DFT results

Crystal, Space group, System, experimental value, Method, Result
NiZnGa2, P-3m1, "(10-10) facet, film 16.7 angstroms in thickness", -, PBEsol, density of states at the Fermi level 0.467 states/eV per atom
InSe, R3m, -, "electron mass 0.138 m_e (gamma polytype, rhombohedral, in the basal plane, cyclotron mass measurement)", GLLB-SC, mean electron effective mass 0.10 electron masses
Si3C, P-4m2, "Al_{Si} center (next to 4 Si), doped with 4.17% aluminum", -, r2SCAN, density of states within about 0.4 eV of the Fermi level 0.163 states/eV per atom
Na2MnCl4, Pbam, "(010) surface, 11.7 Å film", -, MACE-MPA-0 (machine-learned potential), surface energy 0.23 J/m²